Computed values

Task: estimate the hybrid DFT (HSE06) result for the (11-20) surface of Rb2LiRhH6 (P-3m1) (5.9 Å film).
Answer: ionization energy 4.9 eV

Task: estimate the MACE-MPA-0 (machine-learned potential) result for tetragonal HfZrMo (I4mm) (remark: without LO-TO splitting).
Answer: top zone-centre optical mode 146 cm^-1

Q: What does PET-OMat-S (machine-learned potential) give for Hf incorporated on the Nb sublattice in full-Heusler NbNi₂Ga (sublattice concentration 1/8)?
A: The ΔE_sub is -0.9 eV.

Task: estimate the MVS result for trigonal Cd₅HgTe₆ (P31m).
Answer: mh* (harmonic average over directions) 0.373 mₑ

Q: What does DFT (PBEsol) give for the (001) face of tetragonal Co₂Cu₂Al (I4/mmm) (14.2 Å thick film)?
A: The mean NN distance is 2.424 Å, the distance between the top and bottom atomic planes of the slab is 12.73 Å and the shortest interatomic contact is 2.417 Å.

Task: estimate the DFT (PBEsol) result for Y2GaTe (R-3m).
Answer: E_f -1.0 eV/atom

Q: What does r²SCAN+SOC give for the (11-20) face of rhombohedral Pd₃AuSn₆ (R-3m) (6.6 Å thick film) (remark: doubtful: it includes the strain energy of another functional's geometry)?
A: The E_surf is 0.7 J/m2.

Q: What does DFT (PBEsol) give for the (10-10) face of rhombohedral cadmium cyanamide (CdCN₂) (R-3m) (5.1 Å thick film)?
A: The E_surf is 0.9 J/m2.

Task: estimate the GAM result for TaCrGaC (P-6m2).
Answer: N(E) within ~0.4 eV of EF 0.493 states/eV per atom, spin polarization ratio near the Fermi energy 24.27 % and maximum local spin moment 1.938 μB

Task: estimate the hybrid DFT (HSE06) result for neutral H in an interstitial position in tetragonal BaPdRhGe₂ (I-4m2) (25-atom simulation cell).
Answer: N(E) within ~0.4 eV of EF 0.462 states/eV per atom

Q: What does DFT (r2SCAN) give for the (001) face of monoclinic Au₃CuIn (P2₁/c) (8.3 Å thick film)?
A: The work function is 4.5 eV.

Q: What does PET-OMat-S (machine-learned potential) give for orthorhombic Na₂SnICl₃ (Amm2)?
A: The Hill-averaged shear modulus GH is 6.92 GPa, the E_VRH is 17.91 GPa, the highest phonon frequency at q = 0 for the cell used in the calculation is 177.7 cm^-1, the energy of mixing ΔE_mix (reference states: Na₂SnI₄ and Na₂SnCl₄, both in space group Cmmm) is -2.235 meV per atom, the VRH Poisson's ratio is 0.294 and the vL (polycrystal) is 2.765 km/s.

Q: What does DFT (PBEsol) give for UPb2TeO8 (P21/c)?
A: The E_f is -1.8 eV/atom.

Task: estimate the rev-vdW-DF2 result for W incorporated on the Pt sublattice in A15 V₃Pt (Pm-3n) (sublattice concentration 1/8).
Answer: N(E) within ~0.4 eV of EF 1.113 states/eV per atom

Task: estimate the hybrid DFT (HSE06) result for tetragonal Sc₅GeS₄ (I4/m).
Answer: N(E) within ~0.2 eV of EF 0.376 states/eV per atom

Q: What does GW (G0W0 from r²SCAN) give for the (100) face of tetragonal CaAl₂Se₄ (I422) (11.2 Å thick film)?
A: The calculated bandgap energy is 4.7 eV.

Task: estimate the DFT (PBEsol) result for the (010) face of monoclinic Pt₇Cu₅ (C2/m) (8.1 Å thick film).
Answer: E_surf 2.3 J/m2

Task: estimate the SOGGA result for monoclinic Fe₂Ti₃O₈ (C2/m).
Answer: magnetization M 0.6 μ_B/atom

Measurements on FeB (Pnma) find an ordered moment of 1.1 μB (for Fe, 4 K, magnetisation).
Task: estimate the DFT (PBEsol) result for FeB (Pnma).
Answer: N(E) within ~0.4 eV of EF 0.804 states/eV per atom, spin polarization ratio near the Fermi energy -66.79 % and maximum local spin moment 1.167 μB

Task: estimate the hybrid DFT (HSE06) result for monoclinic Fe₂CoGaC (P2/m).
Answer: N(E) within ~0.4 eV of EF 0.260 states/eV per atom, spin polarization ratio near the Fermi energy 13.79 % and maximum local spin moment 2.847 μB

Task: estimate the DFT (r2SCAN) result for the (100) face of monoclinic Ag₇Cu₂ (C2/m) (8.6 Å thick film).
Answer: work function 4.2 eV

Task: estimate the DFT (r2SCAN) result for a neutral vacancy on the N sublattice in triclinic HgZnC₄N₄Se₄ (P1) (28-atom simulation cell) (remark: doubtful: it relaxed to a cell whose proportions differ from the given one's by over 8%).
Answer: total spin magnetic moment of the cell 1 μB and maximum local spin moment 0.408 μB

Task: estimate the hybrid DFT (HSE06) result for As incorporated on the N sublattice (next to 4 In and 2 Sc) in orthorhombic YSc₂In₃N₆ (Pmmm) (sublattice concentration 1/24).
Answer: calculated widest gap in the density of states around EF 0.663 eV and calculated gap between the highest occupied and lowest unoccupied levels 0.663 eV

Task: estimate the r²SCAN+rVV10 result for a neutral Mn vacancy (site 3 of 3) in BaMnO3 (R3m) (30-atom cell).
Answer: calculated widest gap in the density of states around EF 0.842 eV and calculated gap between the highest occupied and lowest unoccupied levels 0.000 eV

Q: What does DFT (PBEsol) give for a neutral vacancy on the O sublattice (site 1 of 2) in hexagonal CsRbLa₂O₄ (P-6m2) (32-atom simulation cell) (remark: doubtful)?
A: The total spin magnetic moment of the cell is 0.267 μB and the maximum local spin moment is 0.017 μB.

Task: estimate the BEEF-vdW result for the (001) face of monoclinic Pb₂PdCl₆ (P2₁/c) (16.1 Å thick film).
Answer: ionization energy 6.5 eV

Task: estimate the PBEsol+SOC result for monoclinic GdRuO₄ (P2₁/c) (remark: not the ground state).
Answer: maximum local spin moment 6.724 μB and max. abs. orbital moment on a single atom 0.014 μB

Q: What does DFT (r2SCAN) give for Mg incorporated on the Sn sublattice in hexagonal Pt₂Zn₃Sn₂ (P6₃/mmc) (sublattice concentration 1/12)?
A: The unit-cell edge length a is 4.330 Å, the cell parameter along the c axis is 15.58 Å, the mean dopant–neighbour distance over the 7 closest atoms is 2.809 Å and the ΔV/V (per-atom volumes) is -0.415 %.

Q: What does DFT (PBEsol) give for a neutral vacancy on the Si sublattice (next to 1 Mo, 5 Si and 4 W) in tetragonal WMoGeSi₃ (P4/mmm) (48-atom cell, chemical potentials of the pure elements)?
A: The E_form is 2.9 eV.

Task: estimate the SOGGA result for monoclinic La₂Pd₆SnGe (C2/m) (remark: doubtful: it relaxed to a cell whose proportions differ from the given one's by over 8%).
Answer: calculated bandgap energy 0.0 eV

Task: estimate the vdW-DF3-opt1 result for Ba incorporated on the La sublattice in tetragonal LaRuPdSi₂ (I-4m2) (sublattice concentration 1/9).
Answer: N(E) within ~0.4 eV of EF 0.566 states/eV per atom

Q: What does hybrid DFT (HSE06) give for monoclinic barium orthogermanate (Ba₂GeO₄) (P2₁/m)?
A: The calculated widest gap in the density of states around EF is 5.540 eV and the calculated gap between the highest occupied and lowest unoccupied levels is 5.540 eV.